DFT results

According to PBEsol, WC-type NbN (P-6m2) (+1% uniaxial strain along [11-20]) has a unit-cell parameter c of 2.853 Å, a theoretical density of 8.285 g/cm³, an average nearest-neighbor distance ⟨dNN⟩ of 2.214 Å, a d_min(Nb–first shell) of 2.214 Å, a maximum first-shell Nb–neighbour separation r_max of 2.222 Å and a mean lateral strain ε_lat of -0.218 %. When unstrained NbN (WC type, P-6m2) is measured, a = 2.95, c = 2.772 Å (N-deficient, NbN0.80-NbN0.90). When unstrained NbN (hexagonal) is measured, the density is 8.43 g/cm³.
At the PBEsol level, 2H-SiC (P6₃mc) (ε_biax = -0.75% in the (101̄0) plane) shows a unit-cell parameter c of 5.013 Å, a theoretical density of 3.255 g/cm³, an average nearest-neighbor distance ⟨dNN⟩ of 1.876 Å, a d_min(C–first shell) of 1.876 Å, a maximum first-shell C–neighbour separation r_max of 1.887 Å and an out-of-plane strain ε⊥ for the (101̄0) orientation of 0.254 %. When unstrained SiC (2H (wurtzite), P63mc) is measured, a = 3.08, c = 5.05 Å. When unstrained SiC (α (2H), P63mc) is measured, the density is 3.18 g/cm³ (single crystal, whiskers).
At the PBEsol level, MgZn2O3 (I-4m2) (+2% biaxial strain in the (100) plane) shows a unit-cell parameter c of 13.79 Å, a theoretical density of 4.640 g/cm³, an average nearest-neighbor distance ⟨dNN⟩ of 1.985 Å, a d_min(Zn–first shell) of 1.988 Å, a maximum first-shell Zn–neighbour separation r_max of 1.998 Å and an out-of-plane strain ε⊥ for the (100) orientation of -1.736 %.
According to PBEsol, AlGa₂As₃ (I4̄m2) (+1.5% axial strain in the [100] direction) has a unit-cell parameter c of 16.89 Å, a theoretical density of 4.670 g/cm³, an average nearest-neighbor distance ⟨dNN⟩ of 2.464 Å, a d_min(Al–first shell) of 2.459 Å, a maximum first-shell Al–neighbour separation r_max of 2.470 Å and a mean lateral strain ε_lat of -0.375 %.
According to PBEsol, AlB₃N₄ (P4̄m2) (ε_biax = -2.25% in the (100) plane) has a unit-cell parameter c of 7.601 Å, a theoretical density of 3.605 g/cm³, an average nearest-neighbor distance ⟨dNN⟩ of 1.595 Å, a d_min(Al–first shell) of 1.791 Å, a maximum first-shell Al–neighbour separation r_max of 1.804 Å and an out-of-plane strain ε⊥ for the (100) orientation of 0.731 %.
According to PBEsol, ordered AlP₀.₅Sb₀.₅ (P4̄m2) (+1% axial strain in the [100] direction) has a unit-cell parameter c of 5.785 Å, a theoretical density of 3.494 g/cm³, an average nearest-neighbor distance ⟨dNN⟩ of 2.472 Å, a d_min(Sb–first shell) of 2.612 Å, a maximum first-shell Sb–neighbour separation r_max of 2.617 Å and a mean lateral strain ε_lat of -0.265 %.
According to PBEsol, Al3PAs2 (P3m1) (+2% biaxial strain in the (10-10) plane) has a unit-cell parameter c of 9.920 Å, a theoretical density of 3.191 g/cm³, an average nearest-neighbor distance ⟨dNN⟩ of 2.429 Å, a d_min(Al–first shell) of 2.405 Å, a maximum first-shell Al–neighbour separation r_max of 2.495 Å and an out-of-plane strain ε⊥ for the (101̄0) orientation of -1.337 %.
At the r2SCAN level, CsO₃Br (R3m) (remark: doubtful) shows a unit-cell parameter c of 8.208 Å. Experimentally, CsO3Br (R3m) has a = 6.506, c = 8.23 Å (hexagonal).
According to PBE+D3(BJ), Al2NP (R3m) (-1.6% biaxial strain in the (0001) plane) has a unit-cell parameter c of 17.51 Å, a theoretical density of 2.829 g/cm³, an average nearest-neighbor distance ⟨dNN⟩ of 2.015 Å, a d_min(P–first shell) of 2.236 Å, a maximum first-shell P–neighbour separation r_max of 2.334 Å and an out-of-plane strain ε⊥ for the (0001) orientation of 0.851 %.
According to PBEsol, HgPbO₂ (R3̄m) (remark: doubtful) has a unit-cell parameter c of 19.49 Å.
According to r2SCAN, 9R Li (R-3m) has a unit-cell parameter c of 22.93 Å, a theoretical density of 0.549 g/cm³ and a maximum first-shell Li–neighbour separation r_max of 3.109 Å. In experiments on it, a = 3.101, c = 22.765 Å (20 K, diffraction). In experiments on Li (bc cubic, Im-3m), the density is 0.534 g/cm³ (293 K).
According to PBEsol, HfSiC₂ (P4̄m2) (-2% axial strain in the [100] direction) has a unit-cell parameter c of 4.838 Å, a theoretical density of 7.487 g/cm³, an average nearest-neighbor distance ⟨dNN⟩ of 1.978 Å, a d_min(C–first shell) of 1.921 Å, a maximum first-shell C–neighbour separation r_max of 2.134 Å and a mean lateral strain ε_lat of 0.465 %.
According to PBEsol, w-BN (P63mc) (-2.4% biaxial strain in the (10-10) plane) has a unit-cell parameter c of 4.104 Å, a theoretical density of 3.657 g/cm³, an average nearest-neighbor distance ⟨dNN⟩ of 1.535 Å, a d_min(B–first shell) of 1.535 Å, a maximum first-shell B–neighbour separation r_max of 1.556 Å and an out-of-plane strain ε⊥ for the (101̄0) orientation of 0.531 %. In the lab, unstrained BN (hexagonal, P63mc) shows c = 6.661 Å. In the lab, unstrained BN (wurtzite, P63mc) shows a density of 3.48 g/cm³ (300 K).
According to PBEsol, MgZnO2 (P-4m2) (-2% biaxial strain in the (100) plane) has a unit-cell parameter c of 4.391 Å, a theoretical density of 4.370 g/cm³, an average nearest-neighbor distance ⟨dNN⟩ of 1.955 Å, a d_min(Mg–first shell) of 1.949 Å, a maximum first-shell Mg–neighbour separation r_max of 1.957 Å and an out-of-plane strain ε⊥ for the (100) orientation of 1.841 %.
According to PBEsol, hcp Zn (+3.6% axial strain in the [112̄0] direction) (remark: doubtful: the k-mesh, or the interpolation on it, may be too coarse) has a unit-cell parameter c of 4.520 Å, a theoretical density of 7.672 g/cm³, an average nearest-neighbor distance ⟨dNN⟩ of 2.668 Å, a d_min(Zn–first shell) of 2.668 Å, a maximum first-shell Zn–neighbour separation r_max of 2.755 Å and a mean lateral strain ε_lat of -1.249 %. As measured, unstrained Zn (P63/mmc) has a = 2.665, c = 4.947 Å (293 K). As measured, unstrained Zn (hcp, P63/mmc) has a density of 7.14 g/cm³ (293 K).
At the PBEsol level, Nb2AlC MAX phase (P63/mmc) (-4.5% biaxial strain in the (10-10) plane) shows a unit-cell parameter c of 13.22 Å, a theoretical density of 6.903 g/cm³, an average nearest-neighbor distance ⟨dNN⟩ of 2.282 Å, a d_min(Nb–first shell) of 2.129 Å, a maximum first-shell Nb–neighbour separation r_max of 2.190 Å and an out-of-plane strain ε⊥ for the (101̄0) orientation of 3.559 %. Measurements on unstrained Nb2AlC (211 MAX, P63/mmc) find c = 13.88 Å (powder). Measurements on unstrained Nb2AlC (P63/mmc) find a density of 6.5 g/cm³ (theoretical density from lattice parameters).
At the PBEsol level, 3R-CaSi₂ (R3̄m) (-1.2% axial strain in the [112̄0] direction) shows a unit-cell parameter c of 15.69 Å, a theoretical density of 2.452 g/cm³, an average nearest-neighbor distance ⟨dNN⟩ of 2.613 Å, a d_min(Ca–first shell) of 3.051 Å, a maximum first-shell Ca–neighbour separation r_max of 3.102 Å and a mean lateral strain ε_lat of 0.257 %. When unstrained CaSi2 (3-layer polytype, R-3m) is measured, a = 3.825, c = 15.882 Å (powder X-ray diffraction). When unstrained CaSi2 (C12, R-3m) is measured, the density is 2.5 g/cm³.
At the PBEsol level, wurtzite AlN (P6₃mc) (ε_biax = -0.5% in the (101̄0) plane) shows a unit-cell parameter c of 4.964 Å, a theoretical density of 3.270 g/cm³, an average nearest-neighbor distance ⟨dNN⟩ of 1.888 Å, a d_min(N–first shell) of 1.888 Å, a maximum first-shell N–neighbour separation r_max of 1.899 Å and an out-of-plane strain ε⊥ for the (101̄0) orientation of 0.325 %. As measured, unstrained AlN (2H, P63mc) has a density of 3.26 g/cm³. As measured, unstrained AlN (wurtzite, P63mc) has a = 3.11, c = 4.98 Å (300 K).
According to PBEsol, δ-WC (ε_biax = +0.75% in the (101̄0) plane) has a unit-cell parameter c of 2.850 Å, a theoretical density of 15.64 g/cm³, an average nearest-neighbor distance ⟨dNN⟩ of 2.195 Å, a d_min(C–first shell) of 2.195 Å, a maximum first-shell C–neighbour separation r_max of 2.202 Å and an out-of-plane strain ε⊥ for the (101̄0) orientation of -0.460 %. Experimentally, unstrained WC (P-6m2) has a density of 15.8 g/cm³ (297 K, approximate). Experimentally, unstrained WC (hexagonal, P-6m2) has a = 2.9, c = 2.8 Å.
According to rev-vdW-DF2, BAs (P6̄m2) (remark: doubtful) has a unit-cell parameter c of 7.449 Å.
According to PBEsol, Al₄Sr (Fmmm) has a unit-cell parameter c of 11.21 Å, a theoretical density of 2.977 g/cm³, an average nearest-neighbor distance ⟨dNN⟩ of 2.780 Å and a mean nearest-neighbour (NN) distance of strontium for a coordination number of 16 of 3.472 Å. In the lab, Al4Sr (I4/mmm) shows a density of 2.948 g/cm³ (X-ray density).
At the PBE+D3(BJ) level, 2H-SnS2 (P-3m1) (+1.5% biaxial strain in the (0001) plane) (remark: doubtful: the cell may not be fully relaxed) shows a unit-cell parameter c of 5.721 Å, a theoretical density of 4.422 g/cm³ and an out-of-plane strain ε⊥ for the (0001) orientation of -1.055 %. Experiment gives unstrained SnS2 (P-3m1) a density of 4.49 g/cm³. Experiment gives unstrained SnS2 (berndtite C6, P-3m1) a = 3.639, c = 5.868 Å.
According to PBEsol, tetragonal PbTiO3 (P4mm) (-2% biaxial strain in the (001) plane) (remark: doubtful) has a unit-cell parameter c of 4.553 Å and a d_min(Pb–first shell) of 2.469 Å. When unstrained PbTiO3 (tetragonal perovskite type, P4mm) is measured, a = 3.896, c = 4.136 Å.
According to PBEsol, rutile-type ZnF₂ has a unit-cell parameter c of 3.139 Å, a theoretical density of 4.908 g/cm³ and a mean nearest-neighbour (NN) distance of zinc for a coordination number of 6 of 2.039 Å. When it is measured, a = 4.7, c = 3.13 Å (rutile) and the density is 5 g/cm³ (298 K).
At the PBEsol level, Be (P6₃/mmc) (ε_biax = +0.75% in the (101̄0) plane) shows a unit-cell parameter c of 3.591 Å, a theoretical density of 1.886 g/cm³, an average nearest-neighbor distance ⟨dNN⟩ of 2.219 Å, a d_min(Be–first shell) of 2.219 Å, a maximum first-shell Be–neighbour separation r_max of 2.270 Å and an out-of-plane strain ε⊥ for the (101̄0) orientation of -0.169 %. Experiment gives unstrained Be (P63/mmc) a density of 1850 kg/m³ (at STP). Experiment gives unstrained Be (hcp, P63/mmc) a = 2.286, c = 3.584 Å.
According to r2SCAN, hexagonal diamond Si (P63/mmc) (-3% biaxial strain in the (10-10) plane) has a unit-cell parameter c of 6.146 Å, a theoretical density of 2.429 g/cm³, an average nearest-neighbor distance ⟨dNN⟩ of 2.312 Å, a d_min(Si–first shell) of 2.312 Å, a maximum first-shell Si–neighbour separation r_max of 2.339 Å and an out-of-plane strain ε⊥ for the (101̄0) orientation of 1.464 %. Experiment gives unstrained Si (phase not stated) a density of 2330.8 kg/m³ (single crystal, 100 K, high purity). Experiment gives unstrained Si (δ, hP4, P63/mmc) a = 3.8, c = 6.28 Å (metastable, decompressed from β-Si).
At the PBEsol level, hexagonal Li₃P (remark: doubtful) shows a unit-cell parameter c of 7.558 Å and an average nearest-neighbor distance ⟨dNN⟩ of 2.476 Å. Measurements on Li3P (P63/mmc) find a = 4.273, c = 7.595 Å (Na3As type).
At the PBEsol level, epsilon-ZrH₂ (-1.2% axial strain in the [100] direction) shows a unit-cell parameter c of 4.372 Å, a theoretical density of 5.797 g/cm³, an average nearest-neighbor distance ⟨dNN⟩ of 2.057 Å, a d_min(H–first shell) of 2.057 Å, a maximum first-shell H–neighbour separation r_max of 2.203 Å and a mean lateral strain ε_lat of 0.474 %. Measurements on unstrained ZrH2 (I4/mmm) find a = 3.506, c = 4.455 Å (diffraction). Measurements on unstrained ZrH2 (tetragonal, I4/mmm) find a density of 5.616 g/cm³.
According to PBEsol, ordered In₀.₅Al₀.₅N (P3m1) (ε_biax = -2.4% in the (101̄0) plane) has a unit-cell parameter c of 5.323 Å, a theoretical density of 5.619 g/cm³, an average nearest-neighbor distance ⟨dNN⟩ of 1.932 Å, a d_min(N–first shell) of 1.846 Å, a maximum first-shell N–neighbour separation r_max of 2.147 Å and an out-of-plane strain ε⊥ for the (101̄0) orientation of 1.983 %.
According to PBEsol, YGa2 (P6/mmm) has a unit-cell parameter c of 4.038 Å, a theoretical density of 6.263 g/cm³ and an average nearest-neighbor distance ⟨dNN⟩ of 2.648 Å. When it is measured, a = 4.2, c = 4.1 Å.
According to PBEsol, α-Pt₂Si (+1.5% axial strain in the [100] direction) has a unit-cell parameter c of 5.920 Å, a theoretical density of 15.09 g/cm³, an average nearest-neighbor distance ⟨dNN⟩ of 2.452 Å, a d_min(Pt–first shell) of 2.452 Å, a maximum first-shell Pt–neighbour separation r_max of 2.975 Å and a mean lateral strain ε_lat of -0.593 %. Experiment gives unstrained Pt2Si (I4/mmm) a density of 16.268 g/cm³ (X-ray). Experiment gives unstrained Pt2Si (I4/mmm) a = 3.948, c = 5.963 Å (diffraction).
According to PBEsol, Pd2GeSi (P4/mmm) (remark: doubtful) has a unit-cell parameter c of 6.677 Å.